When B2AsSb (P-4m2) (-2.25% uniaxial strain along [001]) is calculated with DFT (PBEsol), the V/N is 15.5 Å³/atom. When CsLi2AsBr6 (R-3) is calculated with r2SCAN meta-GGA, the V/N is 34.5 Å³/atom. We ran optPBE-vdW on In4BN4Sb (R3m) (at 3 GPa) and found that its V/N is 16.6 Å³/atom. When PbZn3TeSSe2 (Cm) is calculated with r2SCAN meta-GGA, the V/N is 25.8 Å³/atom. When ordered In₀.₅Ga₀.₅F₃ (R3̄, #148) is calculated with DFT-LDA, the V/N is 11.9 Å³/atom. When BeScAlSe4 (I-4) is calculated with BEEF-vdW, the V/N is 25.3 Å³/atom. When GeTeH2 (Cm) is calculated with optB88-vdW, the V/N is 25.2 Å³/atom. When Ti₂SSe₂Te (P3m1, #156) is calculated with r²SCAN+rVV10, the V/N is 22.7 Å³/atom. When tetragonal AgInSe₂ is calculated with MS-PBEl, the V/N is 28.5 Å³/atom. Experimentally, it has a volume of 27.00 Å³/atom (diffraction). We ran PET-MAD-S 1.6 (machine-learned potential) on ordered InP₀.₆As₀.₄ (R3m, #160) and found that its V/N is 26.8 Å³/atom. We ran DFT (PBEsol) on Ti₄Mo₃Pt (Pmmm, #47) and found that its V/N is 15.2 Å³/atom. When Be₃MgCd₂Se₆ (C2, #5) is calculated with TM, the V/N is 21.7 Å³/atom.